DFT results

- BeCdHgTe$_{3}$ (space group Cm): rSCAN formation energy -0.38 eV/atom
- AgHg$_{2}$InSe$_{4}$ (space group I$\bar{4}$2m): DFT-HSE06 mean electron effective mass 0.04 m_e
- ordered Sn$_{0.1}$Si$_{0.3}$Ge$_{0.6}$ (space group Cm), at 8 gigapascals: DFT-PBEsol lowest optical phonon at the zone centre (negative if imaginary) 43.46 cm⁻¹
- ordered K$_{1.5}$Li$_{1.5}$P (space group R$\bar{3}$m): GAM (remark: doubtful) mean electronic relative permittivity 5.732, long-wavelength refractive index (mean over directions) 2.394
- TaOsRh2 (space group C2/m): PET-OMAD-S (machine-learned potential) volume 14.3 Å³/atom
- Ba$_{4}$Pd$_{4}$Te$_{3}$Se (space group Imm2): DFT-r2SCAN longest distance from Te to its first shell of neighbours 2.746 Å
- TiCo2Al2 (space group I4/mmm), at 2 GPa: DFT-PBEsol net magnetic moment 0.51 μB/atom
- ScPt2In (space group Fm-3m): DFT-r2SCAN volume 17.6 Å³/atom
- VCrIr$_{3}$Mn$_{3}$ (space group P$\bar{6}$m2), -1% [11$\bar{2}$0] uniaxial strain: DFT-r2SCAN volume 12.4 Å³/atom
- Rb4SeS5 (space group Cm): PET-MAD-S 1.6 (machine-learned potential) (remark: without LO-TO splitting) highest zone-center phonon frequency 450 cm-1
- WH (space group P6$_{3}$/mmc): HISS+SOC (remark: without LO-TO splitting) highest zone-center phonon frequency 1067 cm-1
- Ba4N2HI (space group R-3m): DFT-HSE06 lowest optical phonon at the zone centre (negative if imaginary) 24.31 cm⁻¹
- YLuBiO2 (space group I4mm): MACE-MPA-0 (machine-learned potential) elastic constant C11 91.78 GPa, elastic constant C12 54.18 GPa, elastic constant C13 24.26 GPa, elastic constant C33 88.14 GPa, elastic constant C44 -15.20 GPa
- Ga$_{3}$Al$_{2}$P$_{2}$Bi$_{3}$ (space group R3m): DFT-PBEsol volume 26.7 Å³/atom
- CdHgZn$_{3}$Se$_{5}$ (space group R3m): Stillinger-Weber (force field) lowest optical phonon at the zone centre (negative if imaginary) 32.10 cm⁻¹
- Rb$_{2}$MgCdF$_{6}$ (space group Fm$\bar{3}$m): DFT-PBEsol shear modulus (Hill average) 33.17 GPa, Young's modulus (Hill average) 85.34 GPa, elastic constant C11 121.9 GPa, elastic constant C12 39.03 GPa, elastic constant C44 28.58 GPa
- Ti$_{2}$RuAl (space group Immm): MS0 volume 15.2 Å³/atom
- K$_{3}$Ag$_{2}$AuCl$_{6}$ (space group C2/m): DFT-PBEsol lowest optical phonon at the zone centre (negative if imaginary) 20.48 cm⁻¹
- ordered VS$_{1.25}$Te$_{0.75}$ (space group P3m1): r²SCAN+D3(BJ) net magnetic moment 0.37 μB/atom
- CdHg$_{4}$S$_{2}$Se$_{3}$ (space group R3m): DFT-PBEsol volume 27.3 Å³/atom
- LaYPtPd (space group Amm2): HSEsol calculated band gap 0.00 eV
- Pd (space group Fm$\bar{3}$m), biaxially strained by +0.8% in the (110) plane: EAM (force field) volume 14.8 Å³/atom; vs measured: unstrained Pd (Fm-3m): volume 14.75 Å³/atom (diffraction)
- infinite-layer SrCuO2 (space group P4/mmm): PBEsol+DMFT largest lasting moment of a d shell in the paramagnet 0.163 μB, largest instantaneous moment of a d shell 0.749 μB, mass enhancement of the quasiparticles 1.602
- GeSiO4 (space group Cmmm), +2% biaxial strain in the (001) plane: DFT-PBEsol volume 8.9 Å³/atom